DFT results

1. OCl2 (I4_1/amd), external pressure of 0.5 GPa: TM calculated minimum direct band gap 1.307 eV
2. LaAlS3 (R-3c), uniaxially strained by +1.5% along [1-100]: mBEEF (remark: doubtful: the cells may differ in a second way, such as a distortion that only some of them made, so their differences needn't come from the stated change) calculated minimum direct band gap 1.869 eV
3. CsGeO6Cl (P312): PBEsol calculated minimum direct band gap 1.999 eV
4. ordered Ba0.2Ca0.8Te0.6Se0.4 (Cm), (010)-plane biaxial strain: +2.4%, cell clamped out of plane: HSE06 calculated minimum direct band gap 2.808 eV, hole effective mass mh* harmonically averaged over directions 0.398 mₑ, energy relative to the unstrained structure 10.30 meV atom⁻¹, average in-plane stress (σxx + σyy)/2 (tensile > 0) 2.033 GPa
5. benitoite-type BaSi4O9: M05-2X calculated minimum direct band gap 9.468 eV
6. Zr3SSe3Te2 (P3m1), (0001)-plane biaxial strain: +2.4%, cell clamped out of plane: r2SCAN+D3(BJ) (remark: doubtful: the gap is so narrow that the bands may be crossed or inverted) calculated minimum direct band gap 0.281 eV
7. Pb2ScTaO6 (P4/mmm): PBEsol0 calculated minimum direct band gap 3.824 eV
8. C8H12N4 (P-1), uniaxially strained by -2.4% along [001]: SCAN0 calculated minimum direct band gap 5.942 eV
9. Sr3RhC3P2N (Pm): LAK calculated minimum direct band gap 0.589 eV
10. Cs2NiTeO6 (P-3m1), external pressure of 12 GPa: SG4 calculated minimum direct band gap 1.612 eV
11. HgCd5S2Te4 (P3m1): HSE06 calculated minimum direct band gap 0.809 eV, hole effective mass mh* harmonically averaged over directions 0.239 mₑ
12. ScAgHfS4 (Imma), uniaxially strained by -2% along [010]: PBEsol calculated minimum direct band gap 0.527 eV
13. C2H12Al2N2 (P2_1/c): HSE06+D3(BJ) calculated minimum direct band gap 5.806 eV
14. ordered In0.25Al0.75P0.625As0.375 (P3m1): M06-SX calculated minimum direct band gap 1.899 eV
15. C12H10Cl2ZnN2O4 (P-1): PBEsol+D3 calculated minimum direct band gap 2.525 eV
16. InNbO4 (P2/c), uniaxially strained by -1.6% along [100]: r2SCAN calculated minimum direct band gap 3.868 eV
17. ordered Sn0.5Ge0.5S0.5Se1.5 (P2_1/m), (100)-plane biaxial strain: +4.5%, cell clamped out of plane: optPBE-vdW (remark: doubtful: the gap is so narrow that the bands may be crossed or inverted) calculated minimum direct band gap 0.121 eV
18. CsSbN2 (Fd-3m), at 4 GPa: evGW0@r2SCAN calculated minimum direct band gap 2.369 eV
19. ordered Mg0.25Zn0.75S0.75Se0.25 (Cm): GW (G0W0 from HSE06) calculated minimum direct band gap 3.851 eV
20. Bi2TeO6 (Cmce), uniaxially strained by -1% along [010]: PBEsol calculated minimum direct band gap 1.305 eV
21. C4H10N4Se2 (P21/c): HSE06+D3 calculated minimum direct band gap 3.720 eV, hole effective mass mh* harmonically averaged over directions 1.649 mₑ
22. chalcopyrite AgGaS2 (I-42d), +1.6% biaxial strain in the (100) plane: evGW0@r2SCAN calculated minimum direct band gap 2.369 eV [observed: unstrained AgGaS2 (chalcopyrite, I-42d): band gap = 2.73 eV (300 K)]
23. Ta2O5 (C2/m), uniaxially strained by +2.4% along [100]: HSE06 calculated minimum direct band gap 4.784 eV [observed: unstrained Ta2O5 (Amm2): band gap = 4.0 eV (powder, diffuse reflectance)]
24. Pb4Cu4TeSSe4 (P-1), +2.4% biaxial strain in the (100) plane: HSE06 calculated minimum direct band gap 0.853 eV
25. BaZrO3 (I4/mcm): r2SCAN calculated minimum direct band gap 3.731 eV [observed: BaZrO3 (cubic perovskite, Pm-3m): smallest direct gap = 5.3 eV (Γ-Γ)]
26. C5H8F4N2O (C2/c), +1.5% biaxial strain in the (001) plane: r2SCAN+rVV10 calculated minimum direct band gap 4.841 eV
27. Pb2MgSnS4 (Pmm2), constrained to the Pb2CdSnS4 lattice: HSE06 calculated minimum direct band gap 0.232 eV
28. Al6C3N2 (R-3m), external pressure of 3 GPa: HSE06 calculated minimum direct band gap 1.164 eV
29. Ba2CdAs2 (Ibam), sheared by +4.5% between the [001] and [010] axes: HSE06 calculated minimum direct band gap 1.491 eV, energy relative to the unstrained structure 3.310 meV atom⁻¹, τ 0.715 GPa
30. CdSiN2 (I-42d), (001) in-plane biaxial strain of -1.2%: GLLB-SC calculated minimum direct band gap 3.558 eV
31. Ti2ZnBr4 (C2/m): HSE06 calculated minimum direct band gap 0.748 eV
32. ordered YGa0.5In0.5N2 (Cmmm), constrained to the Y2ScInN4 lattice: HLE17 (remark: doubtful: the gap is so narrow that the bands may be crossed or inverted) calculated minimum direct band gap 0.243 eV